orthorhombic ZnSn₂CdO₄ (space group Imm2), at 3 GPa by HSE06@PBE => calculated minimum direct band gap 1.381 eV
orthorhombic In₂Ca₂O₅ (space group Ima2), +0.5% biaxial strain in the (001) plane by HSE06@PBE => calculated minimum direct band gap 2.223 eV
orthorhombic Ti₂HfPb₃O₉ (space group Cmmm), at 6 GPa by PBEsol => calculated minimum direct band gap 2.076 eV
monoclinic WTiO₅ (space group Pm), at 7.5 GPa by SCAN => calculated minimum direct band gap 1.767 eV
orthorhombic AlGaBP₃ (space group C222₁), +3% shear strain between [010] and [001] by PBE => calculated minimum direct band gap 1.327 eV
tetragonal ZnPbTe₂ (space group P4̄m2) by HSE06@PBE => calculated minimum direct band gap 1.732 eV
trigonal bismuth oxide (Bi₂O₃) (space group P3̄m1) by PBE+D3(BJ) => calculated minimum direct band gap 1.516 eV; vs expt.: Bi2O3 (β, tetragonal, P-421c): band gap = 2.58 eV
trigonal LiNaS₂ (space group P3m1), +0.75% biaxial strain in the (0001) plane by HSE06@PBE => calculated minimum direct band gap 2.301 eV
tetragonal Zn₂SSe (space group P4̄m2), -1.5% uniaxial strain along [100] by GW (G0W0 from PBE) => calculated minimum direct band gap 2.609 eV
orthorhombic potassium monofluorophosphate (K₂PO₃F) (space group Pnma), -1.2% uniaxial strain along [100] by HSE06@PBE => calculated minimum direct band gap 6.511 eV
Al3PAsSb (space group Cm) by PBE => calculated minimum direct band gap 0.996 eV
RbKLu2S4 (space group C2/m) by HSE06 => calculated minimum direct band gap 3.438 eV
hexagonal cesium selenide (Cs₂Se) (space group P6₃/mmc), at 2 GPa by LDA => calculated minimum direct band gap 2.448 eV
trigonal Al₃Ga₂In₃N₈ (space group P3m1), +2.4% uniaxial strain along [11-20] by PBEsol => calculated minimum direct band gap 0.537 eV
rock-salt sodium fluoride (space group Fm3̄m), +2% biaxial strain in the (001) plane by GW (G0W0 from PBE) => calculated minimum direct band gap 10.66 eV; vs expt.: unstrained NaF (Fm-3m): band gap = 11.5 eV (approximate value)
rhombohedral Ga₄Se₃S (space group R3m) by GW (G0W0 from PBE) => calculated minimum direct band gap 1.799 eV
rhombohedral AlGa₂InO₆ (space group R3), -4.5% uniaxial strain along [1-100], other dimensions held by HSE06@PBE => calculated minimum direct band gap 4.480 eV
trigonal Mg₂Br₃I (space group P3m1), at 3 GPa by PBE+D3(BJ) => calculated minimum direct band gap 3.136 eV
MgZn5Se3Te3 (space group P3m1), on the lattice of CdZn5Se3Te3 by HSEsol => calculated minimum direct band gap 1.538 eV
tetragonal scandium tantalate (ScTaO₄) (space group P4̄m2), at 10 GPa by HSE03 => calculated minimum direct band gap 4.247 eV
trigonal InAlN₂ (space group P3m1) by HSE06 => calculated minimum direct band gap 2.068 eV; vs expt.: Al0.5In0.5N (alloy, wurtzite, P63mc): optical gap = 2.56 eV (film, sputtered on sapphire, degenerate n-type 10^20-10^21 cm-3, Burstein-Moss shifted)
NaMnBi (space group P4/nmm), -0.75% biaxial strain in the (110) plane by r2SCAN => calculated minimum direct band gap 0.930 eV
GeSe, sheet, +1.5% uniaxial strain along a shortest lattice vector by GLLB-SC => calculated minimum direct band gap 1.561 eV
rhombohedral InYN₂ (space group R3̄m) by PBEsol => calculated minimum direct band gap 1.888 eV
NaCl-type tin selenide, -1.5% uniaxial strain along [001] by HSE06 => calculated minimum direct band gap 0.215 eV; vs expt.: unstrained SnSe (orthorhombic layered Pmcn, Pnma): smallest direct gap = 1.05 eV (300 K, polarised white-light reflection/transmission)
KI (space group Pm-3m), +2.4% biaxial strain in the (110) plane by HSE06@PBE => calculated minimum direct band gap 4.550 eV; vs expt.: unstrained KI (rocksalt, Fm-3m): band gap = 6.0 eV
monoclinic TiZrHf₂O₈ (space group Pm), -2.4% biaxial strain in the (001) plane, other dimensions held by GLLB-SC => calculated minimum direct band gap 5.250 eV
tetragonal lead(II) oxide by r2SCAN => calculated minimum direct band gap 2.528 eV; vs expt.: smallest direct gap = 2.84 eV (300 K, optical absorption)
akimotoite (magnesium metasilicate) by PBE => calculated minimum direct band gap 6.276 eV; vs expt.: MgSiO3 (enstatite, Pbca): band gap = 8.8 eV (300 K, normal-incidence specular reflectance)
HfSiC2 (space group P63mc), at 10 GPa by HSE06@PBE => calculated minimum direct band gap 1.727 eV
SnGe3S4 (space group C2/m) by PBE0 => calculated minimum direct band gap 0.189 eV; vs expt.: Ge0.75Sn0.25S (Pnma): smallest direct gap = 1.43 eV (nanostructure, diffuse reflectance)
ZrSi5C6 (space group P31m) by HSE06@PBE => calculated minimum direct band gap 2.345 eV